Calculated properties

Compound; Space group; Case; Theory; Remark; Result; measured
LiF2H; R-3m; S_F defect, 1 out of 16; PBE; -; "unit-cell parameter a 3.113 Å; c 13.61 Å; mean dopant–nearest-neighbour distance 1.449 Å; relative variation of the volume per atom 7.857 %"; -
zincblende tin carbide; -; -; r2SCAN; -; unit-cell parameter a 5.051 Å; -
ZrMoTe8; P422; -; PBEsol; -; "unit-cell parameter a 6.464 Å; c 6.890 Å; calculated density 6.967 g cm⁻³; average nearest-neighbour interatomic distance 2.843 Å; average bond length from Mo to its 8 closest atoms 2.831 Å"; -
CsRbClBr; P4/mmm; -; PBE; -; "unit-cell parameter a 4.969 Å; c 7.133 Å; calculated density 3.146 g cm⁻³; average nearest-neighbour interatomic distance 3.514 Å; average bond length from Cs to its 6 closest atoms 3.531 Å; average bond length from Rb to its 6 closest atoms 3.531 Å"; -
ZrCuSiAs; P4/nmm; Ni substituting for Si, 25% Ni; r2SCAN; -; "unit-cell parameter a 3.662 Å; c 9.540 Å; average bond length at the dopant site (8 nearest neighbors) 2.698 Å; relative variation of the volume per atom -1.170 %"; -
Ta3CN2; Amm2; -; PBE; -; "unit-cell parameter a 2.937 Å; b lattice parameter 9.232 Å; c 5.220 Å; calculated density 13.68 g cm⁻³; average nearest-neighbour interatomic distance 2.103 Å; average bond length from Ta to its 3 closest atoms 2.148 Å"; -
stishovite (silica); -; -; r2SCAN; -; "unit-cell parameter a 4.183 Å; c 2.673 Å"; a = 4.178 Å (stishovite, 296 K, X-ray diffraction)
Ti4C3N; R-3m; -; PBE; -; "unit-cell parameter a 3.052 Å; c 29.86 Å"; -
isoferroplatinum (Pt3Fe); -; Ru_Fe defect, dopant: Ru, 12.5%; PBEsol; "not the ground state; doubtful"; "unit-cell parameter a 3.857 Å; average bond length at the dopant site (12 nearest neighbors) 2.740 Å; relative variation of the volume per atom 0.281 %"; -
PdF4 (palladium tetrafluoride); I4_1md; -; PBEsol; -; "unit-cell parameter a 6.579 Å; c 5.925 Å; calculated density 4.725 g cm⁻³; average nearest-neighbour interatomic distance 1.895 Å; shortest interatomic distance 1.855 Å"; -
Al3InGa2N6; P1; Fe_Al defect (site 2 of 3), 1 out of 9; PBE; -; "unit-cell parameter a 5.232 Å; b lattice parameter 5.606 Å; c 5.608 Å; average bond length at the dopant site (4 nearest neighbors) 1.992 Å; relative variation of the volume per atom 0.619 %"; -
ordered NbSe1.5Te0.5; P3m1; -; PBE+D3(BJ); -; "unit-cell parameter a 3.472 Å; c 12.46 Å"; -
GaB4P5; Cm; Si_P defect (site 3 of 5), 1 out of 15; PBE; -; "unit-cell parameter a 11.15 Å; b lattice parameter 3.289 Å; c 8.260 Å; average bond length at the dopant site (4 nearest neighbors) 2.064 Å; relative variation of the volume per atom 0.086 %"; -
WCoCuAl; P4mm; -; PBEsol; -; "unit-cell parameter a 2.793 Å; c 6.415 Å; calculated density 11.06 g cm⁻³; average nearest-neighbour interatomic distance 2.456 Å; shortest interatomic distance 2.380 Å"; -
TaNb3C3; R3m; -; PBE; -; "unit-cell parameter a 3.140 Å; c 30.75 Å"; -
MoPt2-type VPt2; Immm; -; PBEsol; -; "unit-cell parameter a 2.708 Å; b lattice parameter 3.776 Å; c 8.293 Å; calculated density 17.28 g cm⁻³; average nearest-neighbour interatomic distance 2.670 Å; shortest interatomic distance 2.666 Å"; a = 2.724 Å (X-ray powder diffraction, on the paper's own axes)
MgCd2ZnO4; P3m1; In_Cd defect (site 1 of 2), 1 out of 8; PBEsol; -; "unit-cell parameter a 3.396 Å; c 11.23 Å; average bond length at the dopant site (4 nearest neighbors) 2.081 Å; relative variation of the volume per atom 0.277 %"; -
monoclinic tungsten trioxide; P2_1/c; -; PBEsol; -; "unit-cell parameter a 7.615 Å; b lattice parameter 7.498 Å; c 7.698 Å"; a = 7.297, b = 7.528, c = 7.68 Å (monoclinic, powder, P21/n setting, XRD Rietveld refinement, on the paper's own axes)
TaC (tantalum carbide); -; thin (110)-oriented layer, roughly 9 angstroms thick; PBEsol; -; "unit-cell parameter a 3.142 Å; b lattice parameter 4.443 Å; average nearest-neighbour interatomic distance 2.160 Å; thickness between the outermost atoms 7.901 Å"; -
15R-silicon carbide; R3m; B_C defect (site 1 of 5), 1 out of 20; PBEsol; -; "unit-cell parameter a 3.086 Å; c 38.06 Å; average bond length at the dopant site (4 nearest neighbors) 1.947 Å; relative variation of the volume per atom 1.087 %"; -
MgS2; R-3m; -; PBEsol; -; "unit-cell parameter a 3.933 Å; c 13.62 Å; calculated density 2.414 g cm⁻³; average nearest-neighbour interatomic distance 2.257 Å; shortest interatomic distance 2.096 Å"; -
ZnGeO2; Pm; -; PBEsol; doubtful; "unit-cell parameter a 5.247 Å; c 6.874 Å"; -
HfGe2Si3N8; C2; -; r2SCAN; -; "unit-cell parameter a 9.548 Å; b lattice parameter 6.637 Å; c 6.537 Å"; -
TaNbCN; Pmm2; -; r2SCAN; -; "unit-cell parameter a 2.864 Å; b lattice parameter 3.000 Å; c 10.37 Å"; -
Mo2SSe2Te; P3m1; -; r2SCAN+D3(BJ); -; "unit-cell parameter a 3.325 Å; c 13.10 Å"; -
CsCl-type FeCo; -; -; PBEsol; -; unit-cell parameter a 2.799 Å; a = 2.86 Å (wairauite)
NaLiNb2O6; R3; N_O defect (4-fold site), 1 out of 24; r2SCAN; -; "unit-cell parameter a 5.334 Å; c 13.91 Å; average bond length at the dopant site (4 nearest neighbors) 2.204 Å; relative variation of the volume per atom 0.541 %"; -
In2PSb; P3m1; -; PBEsol; -; "unit-cell parameter a 4.369 Å; c 7.219 Å; calculated density 5.321 g cm⁻³; average nearest-neighbour interatomic distance 2.622 Å; average bond length from P to its 4 closest atoms 2.609 Å"; -
La2Y2N3F3; Pm; Sr substituting for La (next to 4 F and 3 N), 25% Sr; PBEsol; -; "unit-cell parameter a 6.056 Å; b lattice parameter 3.729 Å; c 7.012 Å; average bond length at the dopant site (7 nearest neighbors) 2.604 Å; relative variation of the volume per atom 0.024 %"; -
Mo2SSeTe2; P3m1; -; rev-vdW-DF2; -; "unit-cell parameter a 3.383 Å; c 13.28 Å"; -
Al3P2As; P3m1; -; PBE; -; "unit-cell parameter a 3.949 Å; c 9.674 Å; calculated density 2.768 g cm⁻³; average nearest-neighbour interatomic distance 2.401 Å; shortest interatomic distance 2.387 Å"; -
ordered SnS1.5Se0.5; P2/m; Bi_Se defect, 1 out of 4; PBE+D3(BJ); -; "unit-cell parameter a 6.437 Å; b lattice parameter 3.689 Å; c 11.94 Å; average bond length at the dopant site (3 nearest neighbors) 3.044 Å; relative variation of the volume per atom 1.540 %"; -